Crystal; Symmetry; experiment; Theory; Volume [Å³ per atom]
Ca₆KCsSi₂As₂; P2/m, #10; -; r2SCAN meta-GGA; 34
FeRe₂; I4/mmm, #139; -; r2SCAN meta-GGA; 14
Cs20Ag2Cu8GeNb8MoTe40; C2; -; r2SCAN meta-GGA; 41
Ru₂USi₂; I4/mmm, #139; volume 16.32 Å³/atom (diffraction); r2SCAN meta-GGA; 17
Ta₃CsSi₆N₁₂; P6̄2m, #189; -; r2SCAN meta-GGA; 13
MgTlLiKSbSe₄; R3m, #160; -; r2SCAN+rVV10; 27
KBa₈Cu₃As₇O₃₂S; P1, #1; -; r2SCAN+U; 17
Ruddlesden-Popper dibarium stannate; -; volume 16.17 Å³/atom (diffraction); r2SCAN meta-GGA; 16
SnGe₇; P4̄3m, #215; -; r2SCAN meta-GGA; 24
AlAg₂TlS₄; I4̄, #82; -; r2SCAN+rVV10; 23
GeTa2Te4; P21/c; -; r2SCAN+rVV10; 26
Al₇InN₈; Cm, #8; -; r2SCAN meta-GGA; 11